- copper(II) metaborate (CuB₂O₄) (I-42d): PBE0 magnetic moment 0.10 μ_B/atom
- YGa (Cmcm): PBE0 magnetic moment 0.00 μ_B/atom
- Mn2O3 (Pbca): vdW-DF3-opt2 magnetic moment 0.79 μ_B/atom
- La3Se4 (I-43d): HSE06+D3 magnetic moment 0.00 μ_B/atom
- tetragonal CeC2 (I4/mmm): r2SCAN+rVV10 (remark: in its own antiferromagnetic order) magnetic moment 0.00 μ_B/atom
- chromous orthosilicate (Cr₂SiO₄) (Fddd): optB86b-vdW (remark: in its own antiferromagnetic order) magnetic moment 0.00 μ_B/atom
- TiFe (Pm-3m): r2SCAN-L magnetic moment 0.00 μ_B/atom
- europium hexaboride (EuB₆) (Pm-3m): LAK magnetic moment 0.99 μ_B/atom; vs expt.: net moment 1 μB/atom
- tetragonal Fe2B (I4/mcm): HSE06+D3 magnetic moment 1.66 μ_B/atom; vs expt.: saturation moment per atom 1.27 μB (0 K, absolute saturation)
- Ni2P (P-62m): HSE06+D3 magnetic moment 0.00 μ_B/atom
- PbFeO(BO3) (Pnma): PBE (remark: in its own antiferromagnetic order) magnetic moment 0.00 μ_B/atom
- A15 Nb₃Pb: B3LYP magnetic moment 0.18 μ_B/atom